Computed values

Experiment gives HfZn2 (Fd-3m) a volume of 16.34 Å³/atom (diffraction). Calculations on C15 HfZn2 [Fd-3m] with PBEsol yield a volume of 16 Å³/atom.
Calculations on cesium copper scandium iodide (Cs2CuScI6) [Fm-3m] with PET-MAD-S 1.6 (machine-learned potential) yield a volume of 39 Å³/atom.
With SCAN, we obtain for hafnium tin oxide (HfSn3O8) [P-42m] (at 2 GPa) a volume of 11 Å³/atom.
With r2SCAN, we obtain for ordered Mg0.25Cd0.5Zn0.25Te [Pm] (at 1.5 GPa) a volume of 32 Å³/atom.
Calculations on lead zirconium niobium oxide (Pb2ZrNbO6) [R3m] with PBEsol yield a volume of 14 Å³/atom.
In the lab, Sr2MgMoO6 (P-1) shows a volume of 12.29 Å³/atom (diffraction). Calculations on tetragonal strontium magnesium molybdate with PBEsol yield a volume of 12 Å³/atom.
Calculations on ordered NiGe0.5Si0.5 [P2_1] (+0.5% biaxial strain in the (001) plane) with PET-MAD-S 1.6 (machine-learned potential) (remark: doubtful: it relaxed to a cell whose proportions differ from the given one's by over 8%) yield a volume of 12 Å³/atom.
With PW91, we obtain for YSc2N3 [P-3m1] (+2% uniaxial strain along [0001]) a volume of 13 Å³/atom.